At the DFT (r2SCAN) level, GeHf₃N (Cmcm) shows a ΔH_f of -1.22 eV/atom.

At the a fit to the RPA's screening (on r2SCAN's bands) level, Ge₂Se₂Te (Cc) shows a screening parameter μ of 1.07 Å⁻¹.

When Ca2Sb2O7 (Imma) is measured, the optical gap is 4.5 eV (from a Tauc plot, at an unstated temperature, by diffuse reflectance, on a powder). At the hybrid DFT (HSE06) level, Ca2Sb2O7 (Imma) shows a theoretical smallest valence-to-conduction band separation at the same k-point of 4.08 eV and a theoretical E_g (with SOC) of 3.79 eV.

At the r2SCAN+rVV10 level, the Ca-Pd compound Ca₂Pd₃ (Immm) shows a rigidity modulus of 29 GPa and a Young's modulus of 78 GPa.

According to r2SCAN+rVV10, from the optical spectrum, AsSc₃Te (P2₁/m) has a ħω_p (Drude) of 1.94 eV.

At the the Bethe-Salpeter equation for an X-ray absorption spectrum (on r2SCAN's bands) level, CaGe₄O₁₂Y₂ (P4/nbm) (element: O) (remark: at one of O's 2 sites) shows a Bethe–Salpeter O 1s photoabsorption cross section at the lowest-energy peak of 1.38 Mb.

At the derived from displacements and Berry phases for the dielectric response (r2SCAN+U) level, CuH₆O₆Sr₂ (P2₁/c) shows a lowest IR-active phonon frequency of 93 cm-1.

At the r2SCAN's bands fitted to HSE06's (with spin-orbit coupling) level, the lithium vanadium oxide LiVO₃ (R3̄) (temperature: 900, bands: hse06, carriers: electrons, doping: 19) shows an E_g used (HSE06+SOC) of 4.08 eV.